First-principles data

RPBE gives an ordered Hg0.5Zn0.5S(11-20) slab (P3m1) (film thickness 7.9 Å) an ionization energy of 5.83 eV.
PBEsol gives the (110) facet of roquesite (CuInS2) (film thickness 5.8 Å) an ionization energy of 5.21 eV. When CuInS2 (I-42d) is measured, the ionisation energy is 5.05 eV.
HSE06@PBE predicts that As substituting for Bi in a sheet of BiSbSe3 (1 in 7) has an ionization energy of 5.90 eV.
PBE0@PBE predicts that an ordered In0.5Al0.5N(11-20) slab (P3m1) (film thickness 6.6 Å) has an ionization energy of 6.53 eV.
PBEsol gives a rock-salt CaSe(001) slab (Fm-3m) (film thickness 11.8 Å) an ionization energy of 4.81 eV.
PBE predicts that a Sr4CuCoN4(100) slab (C2/m) (film thickness 6.2 Å) has an ionization energy of 1.36 eV.
PBE gives the (001) surface of rock-salt MgS (Fm-3m) (12.9 Å film) an ionization energy of 5.52 eV.
rev-vdW-DF2 predicts that a nanosheet of 2H-SnS2 (layer count 3) has an ionization energy of 6.84 eV. As measured, SnS2 (P-3m1) has an ionisation energy of 6.54 eV.
PBE gives the (11-20) surface of MgSiO3 (R3c) (4.9 Å film) an ionization energy of 6.26 eV.
LDA predicts that the (110) surface of zinc-blende CdS (F-43m) (6.3 Å film) has an ionization energy of 6.13 eV. As measured, CdS (phase not stated) has an ionisation energy of 6.7 eV (single crystal, (110) face, 1x1 surface).
r2SCAN predicts that a Sr2MgB2O6(100) slab (C2/m) (film thickness 11.8 Å) has an ionization energy of 4.59 eV.
r2SCAN+rVV10 predicts that a nanosheet of TaRhS4 has an ionization energy of 6.18 eV.
PBEsol gives a (110) film of CaTe (about 9 Å thick) an ionization energy of 4.43 eV.
HSE06@PBE gives an Y2O3(0001) slab (R-3c) (film thickness 7.6 Å) an ionization energy of 5.23 eV.
r2SCAN predicts that a nanosheet of GaSe (C2/m) (layer count 2) has an ionization energy of 5.34 eV. Experimentally, GaSe (P-6m2) has an ionisation energy of 5.4 eV (ultraviolet photoemission in ultrahigh vacuum).
PBE+D3(BJ) gives a nanosheet of 1T-HfS2 (1 ML) an ionization energy of 6.33 eV.
revPBE+D3(BJ) gives a CeO2(100) slab (I41/amd) (film thickness 4.2 Å) an ionization energy of 5.24 eV. Measurements on CeO2 (Fm-3m) find an ionisation energy of 7.6 eV (film, (100) face, photoelectron spectroscopy).
WC predicts that a perovskite MgGeO3(001) slab (Pnma) (film thickness 9.9 Å) has an ionization energy of 6.79 eV.
PBEsol predicts that the (10-10) surface of Mg3Zn2CdO6 (P31m) (14.9 Å film) has an ionization energy of 5.89 eV.
PBE+D3(BJ) predicts that a nanosheet of HfZrS2Se2 (C2/m) (1 ML) has an ionization energy of 5.73 eV.
LDA gives a B-Ta2O5(001) slab (film thickness 8.0 Å) an ionization energy of 8.60 eV.
SCAN predicts that a TiO2-II(010) slab (film thickness 11.2 Å) has an ionization energy of 7.45 eV. Experiment gives TiO2 (phase not stated) an ionisation energy of 7.3 eV.
PBE+D3 gives a cubic RbBH4(001) slab (F-43m) (film thickness 7.0 Å) an ionization energy of 6.58 eV.
r2SCAN+D3(BJ) predicts that a sheet of H4CdZnO4 (P2/m) (2 layers) has an ionization energy of 4.26 eV.